compound; space group; case; experiment; theory; remark; result
GeSnSi₂O₈; P2/m; -; -; DFT (PBEsol); -; "crystal density 5.613 g/cm3; mean nearest-neighbour (NN) spacing 1.823 Å; lattice parameter a 4.388 Å; b 2.866 Å; c 8.833 Å; interaxial angle β in the conventional cell 90.86 deg"
Mg₃SSeTe; Imm2; arsenic at the sulfur position (As_S), substitution level 1/5; -; MACE-MPA-0 (machine-learned potential); -; substitution energy E_sub 2.09 eV
WMoS₃Se; P3m1; bismuth at the selenium position (Bi_Se), substitution level 1/4; -; DFT (PBE); doubtful: the moment doesn't fit the electron count, so bands are partly filled on this k-mesh; "net spin magnetic moment per cell 0.620 μ_B; largest local magnetic moment (spin contribution) 0.159 μ_B"
Cd₃ZnSe₄ (010); Cm; film thickness 8.4 Å; -; DFT (PBEsol); -; surface energy σ 0.29 J m⁻²
L10 PtZn (110); -; film thickness 6.1 Å; -; DFT (PBE); doubtful; electronic density of states near the Fermi level (within about 0.2 eV) 0.349 states/eV per atom
CuO (101); P4₂/mmc; film thickness 7.7 Å; CuO (tenorite, C2/c): work function 5.3 eV; RPBE; -; electron work function 5.31 eV
BaSrZr₂O₆; Imm2; -; -; DFT (PBEsol); doubtful; hole conductivity effective mass (directional harmonic mean) 2.463 m_e
monoclinic InGaO₃; C2/m; zinc at the gallium position (Zn_Ga), Zn doping level: 25%; -; r²SCAN+rVV10; -; "net spin magnetic moment per cell 1 μ_B; largest local magnetic moment (spin contribution) 0.220 μ_B"
WC-type NbN; -; bismuth at the niobium position (Bi_Nb), Bi doping level: 12.5%; -; DFT (PBEsol); -; electronic density of states near the Fermi level (within about 0.4 eV) 0.219 states/eV per atom
In6SbAs2P3; P31m; Pb substituting for In (next to 1 As and 3 P), 5.56% Pb; -; HSE06 hybrid DFT; -; "computed widest DOS gap near the Fermi level E_F 0.319 eV; largest local magnetic moment (spin contribution) 0.049 μ_B"
TaMoN₂; P3̄m1; -; -; PET-OMat-S (machine-learned potential); -; V/N 10.5 Å3/atom
β-Sn (001); I4₁/amd; film thickness 4.0 Å; -; LDA (VWN); doubtful; electronic density of states near the Fermi level (within about 0.2 eV) 0.656 states/eV per atom
Ta3Nb2C5; C2/m; neutral Ta-on-Nb antisite, 30-atom cell; -; DFT (PBE); -; electronic density of states near the Fermi level (within about 0.4 eV) 0.320 states/eV per atom
Ti₂NbN₃; I4/mmm; -; -; DFT (PBEsol); -; V/N 9.7 Å3/atom
3R-MoS₂; -; two-dimensional crystal, 2-layer; MoS2 (2H monolayer, P63/mmc): ionisation energy 6.02 eV (monolayer, UPS); r2SCAN meta-GGA; doubtful; E_vac − E_VBM 5.60 eV
MnAl₂O₄ spinel; Fd3̄m; silver at the manganese position (Ag_Mn), substitution level 1/8; -; r2SCAN meta-GGA; -; substitution energy E_sub 4.73 eV
NiO; Fm-3m; (110) surface, 4.4 Å film; -; rigid-ion Morse (force field); not the ground state; surface energy σ 2.10 J m⁻²
Ag₄WO₄; I4/mmm; -; -; r2SCAN meta-GGA; -; CBM effective mass 0.33 m_e
Mo₂S₃Te; P2₁/m; two-dimensional crystal, 2-layer; -; vdW-DF-cx; -; conduction band minimum below the vacuum level 4.95 eV
VNbC₂ (101̄0); R3̄m; film thickness 3.5 Å; -; DFT (PBE); -; electronic density of states near the Fermi level (within about 0.2 eV) 0.583 states/eV per atom
Sn₂Ge₂P₂IBr; -; two-dimensional crystal; -; HSEsol; -; computed band gap 1.35 eV
PtBi2; P31m; Pb substituting for Bi (site 1 of 3), 5.56% Pb; -; r2SCAN meta-GGA; -; "lattice parameter a 6.639 Å; c 6.303 Å; average distance from the impurity site to the 3 nearest atoms 2.797 Å; atomic volume change ΔΩ/Ω_0 -0.323 %"
portlandite CaH₂O₂; -; two-dimensional crystal, 3-layer; -; PBE+D3(BJ); -; cleavage energy E_cl 0.53 J m⁻²
BiInSe₃; -; neutral indium vacancy (V_In) in a sheet, 20-atom host supercell; -; DFT (PBE); -; largest local magnetic moment (spin contribution) 0.236 μ_B
NbCo₂; Fd3̄m; vanadium at the niobium position, substitution level 1/8; -; DFT (PBEsol); -; substitution energy E_sub 0.38 eV
Bi₂InSbTe₆; Cm; two-dimensional crystal, 2-layer; -; PET-OMat-S+D3(BJ) (machine-learned potential); -; cleavage energy E_cl 0.41 J m⁻²
MgZnNi₄O₈; I4̄; -; -; SevenNet-0 (machine-learned potential); doubtful: the cell and its end members may not have kept one structure; formation energy referenced to the I41/a phases of MgNi₂O₄ and ZnNi₂O₄ -1.428 meV/atom
marcasite FeS₂; -; bismuth at the sulfur position (Bi_S), +2% (001) epitaxial strain, dopant fraction 1/16; -; DFT (PBE); -; "lattice parameter a 4.525 Å; b 5.519 Å; c 3.416 Å; average distance from the impurity site to the 4 nearest atoms 2.491 Å; atomic volume change ΔΩ/Ω_0 1.727 %"
NaCu₄Sb₂; R3̄m; -; -; r2SCAN meta-GGA; -; electronic density of states near the Fermi level (within about 0.2 eV) 0.243 states/eV per atom
HfTiSi4; C2/m; Al substituting for Si (next to 3 Hf, 4 Si and 1 Ti), 12.5% Al; -; DFT (PBEsol); -; electronic density of states near the Fermi level (within about 0.4 eV) 0.257 states/eV per atom
KTaO₃; P4/mmm; neutral tantalum vacancy (V_Ta), (001)-oriented, in-plane biaxial strain of -1%, supercell size 30 atoms; undoped KTaO3 (cubic perovskite, Pm-3m): band gap 3.57 eV (electroreflectance); DFT (PBE); -; "computed widest DOS gap near the Fermi level E_F 2.612 eV; computed HOMO-LUMO energy gap ΔE_HL 0.000 eV"
SiGe; P-6m2; neutral Si-on-Ge antisite (next to 3 Ge and 1 Si), 32-atom cell; -; DFT-LDA; -; computed HOMO-LUMO energy gap ΔE_HL 0.147 eV